According to HSE06, Cr2Pd3Pt3 (Fmmm) (spins ferromagnetic) has a total magnetic moment per atom of 0.72 μ_B/atom.
According to PBEsol, TiWCo6 (Fm-3m) has an electronic DOS in a window of about ±0.2 eV centered on the Fermi energy of 0.985 states/eV per atom, a VRH shear modulus G of 157.8 GPa, a Hill-averaged Young's modulus of 397.8 GPa, an elastic stiffness coefficient c11 of 424.0 GPa, an elastic stiffness coefficient c12 of 203.7 GPa and an elastic stiffness coefficient c44 of 200.7 GPa.
According to r2SCAN+D3(BJ), AgH4C2N3S2 (P2_1/c) has an effective mass of electrons of 3.78 m₀.
According to r2SCAN, In6AlSb7 (R3m) ([1-100] axis strained uniaxially by -1.5%) has a strain averaged over the two transverse directions of 0.406 %.
According to rVV10, CS2 (Pbcn) (remark: doubtful) has an effective mass of electrons of 1.23 m₀.
At the PBEsol level, V5Ru4Co (P4/mmm) shows a power reflection coefficient at 589 nm of 65.29 %, a real part of the complex refractive index at 589 nm of 4.847, an optical constant k at λ = 589 nm of 4.656, a real part of the complex refractive index at 193 nm of 0.746 and an optical constant k at λ = 193 nm of 2.703.
According to PBEsol+D3(BJ), Ba2SrS3 (P-3m1) has an elastic stiffness coefficient c13 of 42.14 GPa, an elastic stiffness coefficient c33 of 83.53 GPa, an elastic stiffness coefficient c44 of 45.76 GPa, a ν (Hill average) of 0.263, a longitudinal sound speed in the polycrystalline material of 4.709 km s⁻¹ and a transverse elastic wave velocity in the polycrystal of 2.669 km s⁻¹.
At the PBEsol level, layered LiCrO2 (R-3m) ([0001] axis strained uniaxially by +1.6%) (remark: not the ground state) shows a cell volume per atom of 8.8 Å³ per atom. As measured, unstrained LiCrO2 (R-3m) has a volume of 8.76 Å³/atom (diffraction).
At the HSE06 level, Cu2ZnSnS4 (Pmn2_1) shows an effective mass of electrons of 0.19 m₀.
According to r2SCAN, IrRh6In (P4/mmm) (remark: doubtful: two programs disagree under PBEsol) has an optical constant k at λ = 589 nm of 5.616.
According to r2SCAN, BaLuP2O8 (P-3m1) (external pressure of 4 GPa) has a dilatation ΔV/V of -5.144 %.
According to HSE06, CsRbZnH4 (Cmcm) has a calculated band gap of 2.51 eV.
According to SevenNet-l3i5+D3(BJ) (machine-learned potential), AgCdInSe3 (P1) (Cm order with 71% unlike pairs) has a cell volume per atom of 28.1 Å³ per atom.
At the MACE-MPA-0 (machine-learned potential) level, CdFeRh4Al2 (P4/mmm) shows a lowest optical-branch frequency at the BZ center (negative for an imaginary mode) of 109.9 cm-1.
According to PBEsol+SOC, Zr2CoPtCu2In2 (P-4m2) has an electronic DOS in a window of about ±0.2 eV centered on the Fermi energy of 0.710 states/eV per atom, a largest local spin magnetic moment μ_spin of 0.672 μ_B and a maximum absolute m_orb over all atomic sites of 0.046 μ_B.
According to PBEsol, Pb4Ge3Sn (Cmm2) (+3% biaxial strain in the (100) plane) (remark: doubtful) has an energy relative to the unstrained structure of 7.628 meV atom⁻¹.
At the EAM (force field) level, Zr5Cu3 (P4/mmm) (+1.5% (001) biaxial strain) shows an energy relative to the unstrained structure of 3.446 meV atom⁻¹ and an average of the two in-plane principal stresses (tension taken as positive) of 1.850 GPa.
At the PBEsol level, Zr6AlSnC2 (Fm-3m) (remark: without LO-TO splitting) shows a top zone-centre optical mode of 589 cm-1.
According to r2SCAN, WInO4 (P-3m1) (-2% (10-10) biaxial strain) (remark: doubtful) has a hole conductivity effective mass (directional harmonic mean) of 3.075 m₀.
At the MACE-MPA-0 (machine-learned potential) level, Na4Y2ScInS8 (C2/m) shows a lowest optical-branch frequency at the BZ center (negative for an imaginary mode) of 65.57 cm-1.
According to PBEsol, VFeAu4 (Cmmm) (remark: doubtful) has a total magnetic moment per atom of 0.00 μ_B/atom.
At the r2SCAN level, Pt2Ti3Al5 (P4/mmm) shows an electronic DOS in a window of about ±0.2 eV centered on the Fermi energy of 0.413 states/eV per atom.
At the MS2 level, AgSnTlS3 (Cmcm) (+0.8% (001) biaxial strain) shows a calculated band gap of 0.53 eV.
At the PET-OMAD-S (machine-learned potential) level, Sc4Sb2PS (P4/mmm) (remark: without LO-TO splitting) shows a top zone-centre optical mode of 294 cm-1.